Calculated properties

Formula  Method  Calculated bandgap [eV]  measured
diamond (carbon)  rVV10  4.3  band gap 5.47 eV (diamond)